Simulation summary

At the DFT-r2SCAN level, hexagonal gallium monophosphide shows a phonon thermal conductivity κph in the direction where it is highest, from the Boltzmann equation with r2SCAN at 300 K of 111.19 W/(m·K) and an increase in κL from natural abundance to isotopically pure at 300 K in r2SCAN of 10.2 %.
According to r²SCAN+rVV10, ZnSnSb₂ (zinc tin antimonide) (I4̄2d) (temperature: 300) has a phonon thermal conductivity κph in the direction where it is highest, from the Boltzmann equation with r2SCAN at 300 K of 12.62 W/(m·K), an isotopically pure average lattice thermal conductivity at 300 K (r2SCAN, BTE) of 12.67 W/(m·K), a four-phonon scattering fraction for heat-carrying modes at 300 K from the Boltzmann transport equation with r2SCAN of 15.3 %, a phonon mean-free-path at a normalised accumulated thermal conductivity of 0.5 at 300 K (Peierls–Boltzmann equation, r²SCAN) of 187.4 nm, a lattice thermal conductivity along the a axis at 300 K from the Boltzmann transport equation with r2SCAN of 12.62 W/(m·K) and a b-axis lattice thermal conductivity at 300 K from the Boltzmann transport equation with r2SCAN of 12.62 W/(m·K). Measurements on it find a thermal conductivity of 4.1 W/(m K) (polycrystal, 85% dense, 295 K, less the electrons' part, laser flash).
According to DFT-r2SCAN, ScIn₃S₆ (I4₁/amd) (temperature: 300) has a phonon thermal conductivity κph in the direction where it is highest, from the Boltzmann equation with r2SCAN at 300 K of 2.27 W/(m·K), a four-phonon scattering fraction for heat-carrying modes at 300 K from the Boltzmann transport equation with r2SCAN of 7.8 %, a phonon mean-free-path at a normalised accumulated thermal conductivity of 0.5 at 300 K (Peierls–Boltzmann equation, r²SCAN) of 71.4 nm, a lattice thermal conductivity along the a axis at 300 K from the Boltzmann transport equation with r2SCAN of 2.23 W/(m·K), a b-axis lattice thermal conductivity at 300 K from the Boltzmann transport equation with r2SCAN of 2.23 W/(m·K) and a c-axis lattice thermal conductivity at 300 K from the Boltzmann transport equation with r2SCAN of 2.27 W/(m·K).
According to DFT-r2SCAN, ZnHfN₂ (P3m1) has a phonon thermal conductivity κph in the direction where it is highest, from the Boltzmann equation with r2SCAN at 300 K of 9.46 W/(m·K).